BN in #187, +1% uniaxial strain along [0001]
functional: DFT (LDA)
remark: without LO-TO splitting
top zone-centre optical mode: 1382 cm^-1
experiment: unstrained BN (hexagonal, AA' stacking, P63/mmc): highest zone-centre phonon = 1367 cm⁻¹ (infrared spectroscopy)